Ba₂CoPO₆ in Fm3̄m, cubic (in the ferromagnetic phase) was studied in LDA, where its D(E) averaged from about 0.4 eV below to about 0.4 eV above EF equals 0.435 states/eV per atom, its spin polarisation near the Fermi level equals -79.62 % and its maximum local spin moment equals 2.718 μ_B.

CoPd₂ intermetallic in Immm, orthorhombic (up-up-down-down spin configuration) was studied in LDA (remark: doubtful), where its E − E(parallel-spin start) equals 57.37 meV per Co atom.

Within PBEsol, Li₂TlAsI₆ in R3̄, rhombohedral is found to have a θD from the mean sound velocity of 128.6 K.

Within HSE12s, CoSb2-type iridium dinitride (+1% uniaxial deformation along [010]) is found to have a calculated lowest direct band-gap energy E_dir of 1.775 eV.

MnNiAl₂ intermetallic in P4/mmm, tetragonal was studied in HSE12, where its calculated E_gap equals 0.00 eV.

Within M06-SX, Hf2Zr2Se7Te in Pm is found to have a calculated E_gap of 0.59 eV.

Within HSE12s, Cr4InTe8 in F-43m (spins parallel) is found to have a maximum local spin moment of 3.388 μ_B.

In₃Se₂S in P3m1, trigonal was studied in PBEsol+D3 (remark: doubtful: it includes the strain energy of another functional's geometry), where its heat of formation equals -0.52 eV/atom.

RhSn₂ intermetallic in I4/mcm, tetragonal was studied in MACE-MPA-0 (machine-learned potential), where its V/N equals 20.1 Å^3/atom. Measurements on it find a volume of 19.37 Å³/atom (diffraction).

strontium uranium manganese oxide (Sr₂UMnO₆) in Fm3̄m, cubic was studied in PBEsol, where its heat of formation equals -2.77 eV/atom.

C₂₆H₁₂Cl₄GaSe₁₄ in P2₁/m, monoclinic was studied in r2SCAN+D3(BJ), where its heat of formation equals 0.09 eV/atom.

La₆Co₂Pd intermetallic in P3̄1m, trigonal was studied in HISS, where its calculated E_gap equals 0.00 eV.